Calculated properties

scheelite lutetium orthovanadate was studied in HSE06, where its computed band gap equals 4.30 eV. When LuVO4 (I41/amd) is measured, the band gap is 3.87 eV (luminescence excitation spectra).